At the r2SCAN+rVV10 and r2SCAN level, ordered Zr0.5Ti0.5S3 (space group Pm, monoclinic) shows a strongest Raman line of 66 cm-1, a strongest Raman line percent of area of 22, a strongest Raman line efficiency of 4400 ×10⁻⁹ per cm per sr, a total Raman efficiency of 20000 ×10⁻⁹ per cm per sr and a mean electronic permittivity of 8.22. At the r2SCAN+rVV10 and r2SCAN level, ClInK6Te4 (space group P6_3mc, hexagonal) shows a strongest Raman line of 139 cm-1, a strongest Raman line percent of area of 32, a strongest Raman line efficiency of 260 ×10⁻⁹ per cm per sr, a total Raman efficiency of 810 ×10⁻⁹ per cm per sr and a mean electronic permittivity of 3.94. According to r2SCAN+rVV10 and r2SCAN, alpha-SeSn (space group Pnma, orthorhombic) has a strongest Raman line of 151 cm-1, a strongest Raman line percent of area of 49, a strongest Raman line efficiency of 84000 ×10⁻⁹ per cm per sr, a total Raman efficiency of 170000 ×10⁻⁹ per cm per sr and a mean electronic permittivity of 15.09. Measurements on SeSn (Pnma) find an electronic permittivity of 16 (single crystal, along c, 295 K, far-infrared reflectance). At the r2SCAN+rVV10 and r2SCAN level, CIPS (CuInP2S6) (space group Cc, monoclinic) shows a strongest Raman line of 243 cm-1, a strongest Raman line percent of area of 18, a strongest Raman line efficiency of 1600 ×10⁻⁹ per cm per sr, a total Raman efficiency of 9000 ×10⁻⁹ per cm per sr and a mean electronic permittivity of 6.43. According to r²SCAN, beta-AsLiSe2 has a strongest Raman line of 175 cm-1, a strongest Raman line percent of area of 18, a strongest Raman line efficiency of 44000 ×10⁻⁹ per cm per sr, a total Raman efficiency of 250000 ×10⁻⁹ per cm per sr and a mean electronic permittivity of 9.40. At the r²SCAN level, scheelite-type CaF4Zn shows a strongest Raman line of 481 cm-1, a strongest Raman line percent of area of 26, a strongest Raman line efficiency of 11 ×10⁻⁹ per cm per sr, a total Raman efficiency of 43 ×10⁻⁹ per cm per sr and a mean electronic permittivity of 2.27. At the r2SCAN+rVV10 and r2SCAN level, γ-O2Se shows a strongest Raman line of 891 cm-1, a strongest Raman line percent of area of 21, a strongest Raman line efficiency of 570 ×10⁻⁹ per cm per sr, a total Raman efficiency of 2700 ×10⁻⁹ per cm per sr and a mean electronic permittivity of 3.98. According to r²SCAN, H3LiO5S (space group Pna2_1, orthorhombic) has a strongest Raman line of 983 cm-1, a strongest Raman line percent of area of 13, a strongest Raman line efficiency of 28 ×10⁻⁹ per cm per sr, a total Raman efficiency of 220 ×10⁻⁹ per cm per sr and a mean electronic permittivity of 2.23.